Compound	Symmetry	Case	measured	Functional	Remark	Electron affinity χ [eV]
Sn₃S₂Se₄	Cm	2D sheet, 1 layer thick	-	HSE06@PBE	doubtful	5.13
indium(II) selenide	R3m	2D sheet, number of layers: 3	InSe (layered, R3m): electron affinity = 4.45 eV (few layers)	PBE+D3(BJ)	-	4.65
1T-SnSSe	-	2D sheet, 1 layer thick	-	PBEsol+D3(BJ)+SOC	doubtful	5.44
2H-tungsten(IV) telluride	P6₃/mmc	2D sheet, number of layers: 3	-	optB88-vdW	-	3.72
(110)-oriented rock salt NaCl surface	-	t_film = 8.0 Å	NaCl (rock salt, Fm-3m): electron affinity = 0.5 eV (single crystal, from lowering of Na work function at Na colloids in NaCl, photoconductivity versus photoemission threshold)	DFT-r2SCAN	-	1.57
InGaP2	Pmn21	(100) surface, 8.0 Å film	-	HSE06@PBE	-	3.46
(112̄0)-oriented In₂PAs surface	P3m1	t_film = 6.3 Å	-	HSE06@PBE	-	4.02
boron monoarsenide	P6₃/mmc	2D sheet, 1 layer thick	-	DFT-r2SCAN	-	4.13